Calculated properties

## ordered Ga$_{0.25}$Al$_{0.75}$As (space group #160)
HSEsol results
calculated energy band gap: 1.99 eV
measured: Ga0.25Al0.75As (alloy, F-43m): band gap 2.0 eV (300 K, indirect, Schottky barrier photoresponse)

## BiLiO$_2$ (space group #11)
HSE06+D3(BJ) results
calculated energy band gap: 3.32 eV

## ordered Mg$_{0.5}$Cd$_{0.25}$Zn$_{0.25}$O (space group #156)
evGW@r2SCAN results
calculated energy band gap: 2.92 eV

## C4H6N4O3S2 (space group P-1), at 4 GPa
DD-r2SCANH results
calculated energy band gap: 5.54 eV

## CaCrF6 (space group R-3m), on the lattice of SrCrF6
HSE06 results
remark: doubtful: the run may have ended in a false, metastable or unconverged electronic or spin state
calculated energy band gap: 0.00 eV

## Zn$_3$Cr (space group #139), AFM, alternating (001) planes
r2SCAN results
calculated energy band gap: 0.00 eV

## ZnLu$_2$Ge$_2$ (space group #71), cell parameters taken from Lu$_2$ZnSi$_2$
BLYP results
calculated energy band gap: 0.00 eV

## NiHfC$_2$ (space group #129)
r2SCAN results
calculated energy band gap: 0.00 eV

## 2H-WTe2 (space group P63/mmc), +0.75% uniaxial strain along [11-20]
HSE06 results
calculated energy band gap: 1.24 eV
measured: WTe2 (6-layer polytype, Pmn21): band gap 0.03 eV (film, doped, 2 layers, 10 K, ARPES)

## PtTa$_2$Si$_2$ (space group #71)
LDA results
calculated energy band gap: 0.00 eV

## C$_4$H$_{12}$F$_4$O$_2$Te$_2$Sn$_2$ (space group #2)
HSE06+D3 results
calculated energy band gap: 4.30 eV

## Pd$_2$WSe$_6$ (space group #12)
HSE06 results
calculated energy band gap: 0.00 eV

## scheelite VScO$_4$, -2.4% axial strain along [110] at fixed cross-section
HSE06 results
calculated energy band gap: 3.99 eV
measured: unstrained VScO4 (I41/amd): optical gap 3.49 eV (77 K, lowest band of the luminescence excitation spectrum)

## PdCuSn4 (space group P4/mmm), -0.75% uniaxial strain along [001]
PBEsol results
calculated energy band gap: 0.00 eV

## Be$_4$CsAs$_3$ (space group #123), [001] axis strained uniaxially by +3%
PBEsol+D3 results
calculated energy band gap: 0.28 eV

## Sb$_3$Te$_4$ (space group #176)
LDA results
remark: doubtful: it relaxed to a cell whose proportions differ from the given one's by over 8%
calculated energy band gap: 0.00 eV